1. Ir3Rh [Pm-3m]: DFT (r2SCAN) magnetic moment per atom 0.00 μ_B/atom
2. IrB2 [R-3m]: r2SCAN+rVV10 enthalpy of formation -0.04 eV atom⁻¹
3. NdOsSi [Pnma]: DFT (r2SCAN) theoretical density 10.62 g/cc, energy relative to competing phases 92 meV per atom, DOS at the Fermi level 0.72 per eV per atom
4. cubic WMgPb2O6: DFT (r2SCAN) cell volume per atom 12.7 Å^3/atom; vs experiment: WMgPb2O6 (Pnma): volume 12.88 Å³/atom (diffraction)
5. Pd4SrRb [F-43m]: DFT (LDA) magnetic moment per atom 0.00 μ_B/atom
6. TiScN2 [R-3m]: DFT (r2SCAN) enthalpy of formation -2.06 eV atom⁻¹
7. Pd2Ca2H [I4/mmm]: DFT (r2SCAN) magnetic moment per atom 0.00 μ_B/atom
8. LiMg2TcH6 [R-3]: hybrid DFT (HSE06) calculated smallest valence-to-conduction band separation at the same k-point 3.76 eV